Measurements on unstrained ZnSe0.5Te0.5 (alloy, F-43m) find a band gap of 2.12 eV. Calculations on Zn2SeTe (R3m) (+1% uniaxial strain along [0001]) with PBE0@PBE yield a calculated band gap of 2.06 eV. When unstrained NaBaBi (P-62m) is measured, a = 8.591, c = 5.091 Å (diffraction). Calculations on NaBaBi (P-62m) (+2.25% biaxial strain in the (0001) plane) with PBEsol yield an a-axis lattice constant of 8.752 angstrom, a lattice parameter c of 5.032 angstrom, a calculated density of 5.511 g/cm^3, an average nearest-neighbor distance of 3.424 angstrom, a shortest Bi nearest-neighbour distance of 3.288 angstrom and a longest Bi bond length in the first coordination shell of 3.643 angstrom. Calculations on GaVO4 (Cmmm) with LAK (remark: doubtful: it includes the strain energy of another functional's geometry) yield a formation enthalpy of -2.36 eV/atom. With MACE-MPA-0 (machine-learned potential), we obtain for the cesium gold selenide CsAuSe (Cmcm, orthorhombic) (biaxial ε<sub>∥</sub> = +1.5%, (001) plane) (remark: without LO-TO splitting) a maximum zone-center phonon frequency (no LO-TO splitting) of 223 cm-1. Calculations on GeSi2N4 (Cc) (-2% biaxial strain in the (001) plane) with PBEsol yield a longest Ge bond length in the first coordination shell of 1.839 angstrom and a strain along the (001) plane normal of 1.281 %. With HSE06@PBE, we obtain for a sheet of Bi2BrICl4 (+0.5% biaxial strain in its plane) (remark: doubtful) an electron affinity (EA) of 3.97 eV. Calculations on the Ni-Cu compound NiCu<sub>2</sub> (I4/mmm, tetragonal) (fixed PtCu<sub>2</sub> cell) with PBEsol (remark: doubtful) yield an electronic density of states near the Fermi level (within about 0.2 eV) of 0.654 states/eV per atom. Calculations on WVO4 (P21/c) (no spin) with PBE yield an a-axis lattice constant of 5.538 angstrom, a unit cell dimension b of 4.808 angstrom, a lattice parameter c of 5.556 angstrom, a calculated density of 7.764 g/cm^3 and an average nearest-neighbor distance of 1.968 angstrom. In experiments on Ba2LaRuO6 (P-1), the ordered moment is 1.96 μB (powder, for Ru, neutron diffraction). With PBEsol, we obtain for rhombohedral Ba2LaRuO6 (R-3, no. 148) a largest local spin magnetic moment μ<sub>spin</sub> of 1.966 μB. Calculations on the Mn-Fe-Ni compound Mn<sub>2</sub>FeNi<sub>9</sub> (Cmmm, orthorhombic) (biaxial ε<sub>∥</sub> = +1%, (001) plane) with MACE-MPA-0 (machine-learned potential) yield a volume of 11.4 Å³ per atom. With PBEsol, we obtain for Cr2O3 (R-3c) (-0.5% biaxial strain in the (11-20) plane) (remark: doubtful: the result may have an error that comes from the set-up or the analysis) a CBM effective mass of 1.62 m₀. Experimentally, Ta (Im-3m) at ambient pressure has a C11 of 260.9 GPa (single crystal, 300 K) and a C12 of 161 GPa (single crystal, 300 K). Experimentally, Ta (bcc, Im-3m) at ambient pressure has a shear modulus of 68.6 GPa and a Young's modulus of 185 GPa. With BLYP, we obtain for Ta (Im-3m, cubic) (2 GPa) an electronic density of states near the Fermi level (within about 0.2 eV) of 1.414 states/eV per atom, an average band velocity magnitude at E<sub>F</sub> of 5.779 10⁵ m/s, an isotropic shear modulus μ (Hill approximation) of 51.65 GPa, a Hill Young's modulus E<sub>H</sub> of 142.4 GPa, a single-crystal elastic constant C11 of 261.6 GPa and a single-crystal elastic constant C12 of 162.0 GPa. Calculations on AgFeC<sub>2</sub>O<sub>6</sub> (R-3, rhombohedral) with PET-OMat-S (machine-learned potential) (remark: not the ground state) yield an isotropic shear modulus μ (Hill approximation) of 31.12 GPa, a Hill Young's modulus E<sub>H</sub> of 82.35 GPa, a single-crystal elastic constant C11 of 169.9 GPa, a single-crystal elastic constant C12 of 60.57 GPa, a single-crystal elastic constant C13 of 48.44 GPa and a single-crystal elastic constant C33 of 86.95 GPa. Experimentally, unstrained AlH3 (R-3c) has an optical gap of 3.72 eV (powder, UV-vis diffuse reflectance absorption edge). Calculations on the aluminum hydride AlH<sub>3</sub> (Pnnm, orthorhombic) (+2% strain along the [100] axis, no transverse cell relaxation) with HSE06@PBE yield a calculated band gap of 4.18 eV. With PBE+D3(BJ), we obtain for ZrReS<sub>3</sub>Te (P3m1, trigonal) (biaxial ε<sub>∥</sub> = +1.2%, (0001) plane) an electronic density of states near the Fermi level (within about 0.2 eV) of 0.795 states/eV per atom, a strain energy E<sub>s</sub> of 1.959 meV/atom and a mean in-plane stress (negative in compression) of 1.672 GPa. Calculations on Bi-I with PET-OMAD-S (machine-learned potential) yield a highest zone-center phonon frequency of the computed cell of 91.39 cm-1. With PET-OMat-S (machine-learned potential), we obtain for the sodium potassium cobalt fluoride NaKCoF<sub>4</sub> (I4mm, tetragonal) a lowest zone-center optical phonon frequency (negative if imaginary) of -77.79 cm-1. Calculations on the tantalum niobium sulfide TaNbS<sub>5</sub> (I4mm, tetragonal) with PBEsol yield an a-axis lattice constant of 6.434 angstrom, a lattice parameter c of 11.35 angstrom, a calculated density of 3.068 g/cm^3, an average nearest-neighbor distance of 2.310 angstrom, a shortest S nearest-neighbour distance of 2.263 angstrom and a longest S bond length in the first coordination shell of 2.347 angstrom. With PBEsol, we obtain for the Co-Ru compound CoRu (P2<sub>1</sub>/m, monoclinic) (fixed CoFe cell) (remark: doubtful) an average band velocity magnitude at E<sub>F</sub> of 2.768 10⁵ m/s. Calculations on SnSi<sub>4</sub>C<sub>5</sub> (P3m1, trigonal) (biaxial ε<sub>∥</sub> = +1.5%, (0001) plane) with SevenNet-l3i5 (machine-learned potential) yield a volume of 11.9 Å³ per atom. With r²SCAN, we obtain for the sodium lanthanum zirconium oxide NaLaZr<sub>2</sub>O<sub>6</sub> (Pmma, orthorhombic) (Pmma atomic arrangement with 67% mixed pairs) a volume of 13.6 Å³ per atom. Calculations on Ga2AlBAs4 (P3m1) (-4.5% uniaxial strain along [1-100]) with PBE yield a volume of 20.7 Å³ per atom. With LDA, we obtain for scheelite-type NaO4I (I41/a) (+3% biaxial strain in the (001) plane) a calculated smallest valence-to-conduction band gap at the same k-point of 1.838 eV. With r²SCAN, we obtain for the potassium tantalum niobium selenide K<sub>2</sub>TaNbSe<sub>6</sub> (Fm-3m, cubic) (4 GPa) a volume of 25.1 Å³ per atom. When CoPt (P4/mmm) is measured, the ordered moment is 1.7 μB (for Co, on a powder). With RPBE, we obtain for CoPt (Pm-3m) (on the lattice of CoTi) an electronic density of states near the Fermi level (within about 0.2 eV) of 1.591 states/eV per atom, an average band velocity magnitude at E<sub>F</sub> of 2.485 10⁵ m/s, a spin polarization ratio near the Fermi energy of -87.20 % and a largest local spin magnetic moment μ<sub>spin</sub> of 1.977 μB. With HSE06@PBE, we obtain for a nanosheet of Bi<sub>3</sub>SbTe<sub>6</sub> (+1% uniaxial strain along the shortest lattice vector) a VBM depth below vacuum of 5.55 eV. Calculations on Al<sub>5</sub>GaAs<sub>4</sub>Sb<sub>2</sub> (P1, triclinic) with PBE yield a volume of 25.7 Å³ per atom. Calculations on the magnesium manganese zinc oxide MgMn<sub>9</sub>Zn<sub>2</sub>O<sub>16</sub> (C2, monoclinic) with PBE+U yield a volume of 11.4 Å³ per atom. With r2SCAN+D3(BJ), we obtain for Se (P3<sub>1</sub>21, trigonal) (biaxial ε<sub>∥</sub> = -1.6%, (0001) plane) (remark: doubtful: it relaxed to a cell whose proportions differ from the given one's by over 8%) a strain energy E<sub>s</sub> of 1.214 meV/atom and a mean in-plane stress (negative in compression) of -0.355 GPa. With LAK, we obtain for a nanosheet of Sb<sub>2</sub>Se<sub>2</sub>Te (remark: doubtful) an electron affinity (EA) of 4.78 eV. Calculations on Ga<sub>3</sub>AlP<sub>3</sub>As (Cm, monoclinic) (biaxial ε<sub>∥</sub> = -1.5%, (001) plane) with PBE yield an a-axis lattice constant of 12.85 angstrom, a unit cell dimension b of 3.876 angstrom, a lattice parameter c of 6.871 angstrom, a calculated density of 3.974 g/cm^3, an average nearest-neighbor distance of 2.374 angstrom and a shortest P nearest-neighbour distance of 2.361 angstrom. Calculations on WMo<sub>3</sub>S<sub>7</sub>Te (P3m1, trigonal) ((0001) in-plane biaxial strain of +2%, no out-of-plane cell relaxation) with GFN1-xTB (tight binding) yield a calculated band gap of 0.40 eV.